{"formula": "HfS2", "sg": "Fd-3m", "case": "Ta on Hf's site", "xc": "r2SCAN with HSE06 band edges", "remark": "further charges may be stable", "no. of unpaired electrons for defect charge +1": 0.00, "no. of unpaired electrons for defect charge 0": 1}
{"formula": "brannerite-type MgV2O6", "case": "dysprosium at the magnesium position (Dy_Mg)", "xc": "r2SCAN with HSE06 band edges", "remark": "further charges may be stable; 4f levels left out", "charge-state transition level (0/+) referenced to the VBM [eV]": 3.12, "charge-state transition level (0/+) under the CBM [eV]": 1.04}
{"formula": "Zr5Sn3B", "sg": "P6_3/mcm", "case": "(10-10) surface plane, Sn termination above Zr", "xc": "r2SCAN meta-GGA", "directionally averaged tensile surface stress [N/m]": 2.7}
{"formula": "wurtzite AlN", "sg": "P63mc", "case": "C on N's site next to Sc on Al's site", "xc": "r2SCAN meta-GGA", "remark": "C_N–Sc_Al(+4) may not be converged; C_N(+4) may not be converged", "Eb (energy released on pairing) for C_N^4+ + Sc_Al^0 → (C_N–Sc_Al)^4+ [eV]": 0.76}
{"formula": "CdxFe1−xSe (x = 0.625)", "sg": "P6_3mc", "case": "substitutionally disordered alloy", "xc": "HSE06 hybrid DFT", "calculated band gap [eV]": 2.0}
{"formula": "YPtZn", "sg": "Pnma", "case": "(001) surface plane, Zn termination above Pt", "xc": "r2SCAN meta-GGA", "directionally averaged tensile surface stress [N/m]": 0.6}
{"formula": "AuAlTe2", "sg": "P4_2/m", "case": "fluorine at the tellurium position (F_Te)", "xc": "r2SCAN+rVV10 with HSE06 band edges", "charge-state transition level (-/+) referenced to the VBM [eV]": 1.36, "charge-state transition level (-/+) under the CBM [eV]": 1.06}
{"formula": "ScPSe2S2", "sg": "P-1", "xc": "r2SCAN+rVV10", "calculated band gap [eV]": 1.4}
{"formula": "Ca3AlP3", "sg": "Pnma", "case": "aluminum on the calcium site (Al_Ca), 4c position, (x, y, z) = (0.27, 0.25, 0.29), growth chemical potentials minimizing the defect's E_form", "xc": "r2SCAN with HSE06 band edges", "formation energy with the Fermi level at midgap [eV]": 0.92}
{"formula": "ZrTi2N4", "sg": "Cmcm", "case": "neutral N vacancy, site 4c at 0 0.46 0.25, N-rich", "xc": "r2SCAN meta-GGA", "energy of formation with atoms fixed at their unrelaxed positions [eV]": 2.31, "Δμ_tot [μ_B]": 0.0}
{"formula": "Sr2Ca(PO4)2", "sg": "R-3m", "case": "(10-11) surface, ending in half a plane of Ca over Sr", "xc": "r2SCAN meta-GGA", "surface energy per unit area [J m⁻²]": 0.8}
{"formula": "tausonite (SrTiO3)", "case": "(210) surface plane, a half-occupied layer of SrO termination above TiO2, from the bulk band edges", "xc": "r2SCAN meta-GGA", "VBM depth below vacuum [eV]": 5.8, "observed": "SrTiO3 (cubic perovskite, Pm-3m): ionisation energy 7.5 eV ((001) face, photoelectron spectroscopy)"}
{"formula": "PtS", "sg": "P42/m", "case": "interstitial Li, in the growth that favours it most", "xc": "r2SCAN with HSE06 band edges", "defect formation energy at the valence band maximum (q = +1) [eV]": 0.17, "defect formation energy at the valence band maximum (q = 0) [eV]": 1.39}
{"formula": "WO3", "sg": "P2_1/c", "case": "gadolinium at the tungsten position (Gd_W)", "xc": "HSE06 hybrid DFT", "remark": "4f levels left out", "charge-state transition level (3-/-) referenced to the VBM [eV]": 1.61, "charge-state transition level (3-/-) under the CBM [eV]": 1.46}
{"formula": "LaCuNb2O7Br", "sg": "P4/mmm", "case": "(001) surface plane, a half-occupied layer of CuBr termination above O", "xc": "r2SCAN meta-GGA", "surface energy per unit area [J m⁻²]": 0.4}
{"formula": "C8H16FeN4Na2O4S2", "sg": "P2_1/c", "case": "(10-1) surface plane, 2 H (out of 3 H) termination above CH, a half-occupied layer of H6O4N2, S, CN, C2H, 3 H, Na2Fe, H (out of 3 H) and CH, from the bulk band edges", "xc": "r2SCAN+rVV10", "CBM depth below vacuum [eV]": 1.9}
{"formula": "PdGeSeS2", "sg": "C2/m", "case": "N on S's site, site 4i at 0.13 0 0.96, in the growth that favours it most", "xc": "r2SCAN+rVV10 with HSE06 band edges", "formation energy with the Fermi level at midgap [eV]": 3.03}
{"formula": "Mg2AsN3", "sg": "Cmc2_1", "case": "(010) surface plane, N termination above Mg2As, from the bulk band edges", "xc": "r2SCAN meta-GGA", "CBM depth below vacuum [eV]": 2.0}
{"formula": "ordered In0.5Al0.5P", "sg": "I-42d", "case": "aluminum on the indium site (Al_In), growth conditions most conducive to defect formation", "xc": "r2SCAN with HSE06 band edges", "defect formation energy at the valence band maximum (q = 0) [eV]": 0.10}
{"formula": "WGe2", "sg": "I4/mmm", "case": "(110) surface plane, WGe2 termination above WGe2", "xc": "r2SCAN meta-GGA", "surface energy per unit area [J m⁻²]": 1.9}
{"formula": "ordered LiBaSb0.5As0.5", "sg": "P-6m2", "case": "antimony-site vacancy (V_Sb)", "xc": "r2SCAN+rVV10 with HSE06 band edges", "remark": "further charges may be stable", "zero-phonon line energy E_ZPL for capture of an electron by the defect with charge +2 [eV]": 0.96, "relaxation energy for electron capture in charge state +2 [eV]": 0.32, "average phonon energy ⟨ħω⟩ for electron trapping at a defect of charge +2 [meV]": 24, "lower limit of the Huang-Rhys parameter for electron capture at q = +2": 13.3, "classical activation energy for non-radiative electron capture by a centre of charge +2 [eV]": 0.32, "emission peak energy for radiative electron capture in charge state +2 [eV]": 0.64}
{"formula": "TmBi2O4Br", "sg": "P4/mmm", "case": "(001) surface plane, a half-occupied layer of Br termination above Bi, from the bulk band edges", "xc": "r2SCAN meta-GGA", "remark": "4f levels left out", "CBM depth below vacuum [eV]": 5.1}
{"formula": "ordered Ba1.5Ca0.5Si", "sg": "Ibam", "case": "calcium-site vacancy (V_Ca)", "xc": "r2SCAN with HSE06 band edges", "remark": "further charges may be stable", "no. of unpaired electrons for defect charge +3": 1, "no. of unpaired electrons for defect charge -2": 0.00}
{"formula": "ordered Ga1.5Al0.5O3", "sg": "R-3", "case": "magnesium at the aluminum position (Mg_Al), growth conditions most conducive to defect formation", "xc": "r2SCAN with HSE06 band edges", "defect formation energy at the valence band maximum (q = +1) [eV]": 1.99, "defect formation energy at the valence band maximum (q = 0) [eV]": 2.22, "defect formation energy at the valence band maximum (q = -1) [eV]": 3.35}